DFT results

Compound & Symmetry & System & Functional & Result & lab value \\
\hline
C15 CaAl2 & Fd-3m & - & r²SCAN & phonon-limited resistivity at 300 K 10.1 μΩ cm & - \\
LiIrZnAl & F-43m & - & PBEsol & computed band gap 0.00 eV & - \\
Tl2VO2F3 & No. 8 & - & r²SCAN & energy above competing phases 25 meV/atom & - \\
CsLaW2O8 & No. 126 & - & r²SCAN & electronic permittivity 3.31; lowest optical vibration at Γ 45 cm⁻¹; highest vibration at Γ, with the longitudinal shift 963 cm⁻¹ & - \\
Cs3Na3As2 & No. 166 & - & r2SCAN+rVV10 & net magnetic moment 0.00 μB/atom & - \\
ZrGeO4 & I41/amd & - & PBEsol & volume 11.7 Å³/atom & ZrGeO4 (I41/a): volume = 10.41 Å³/atom (diffraction) \\
MgAl2As2Se2S2 & P-3m1 & - & HSE06 & computed least direct gap 1.62 eV & - \\
Sr3La2Br12 & P-3 & temperature: 300 & Boltzmann equation in PET-MAD, on a structure that the potential relaxed and DFT didn't & share of the lattice thermal conductivity that is tunnelling between modes at 300 K by the Boltzmann equation in a learned potential 32 %; share of the heat-carrying phonons' scattering that is by four-phonon collisions at 300 K by the Boltzmann equation in a learned potential 6 %; free path beyond which half of the heat is carried at 300 K by the Boltzmann equation in a learned potential 10.4 nm & - \\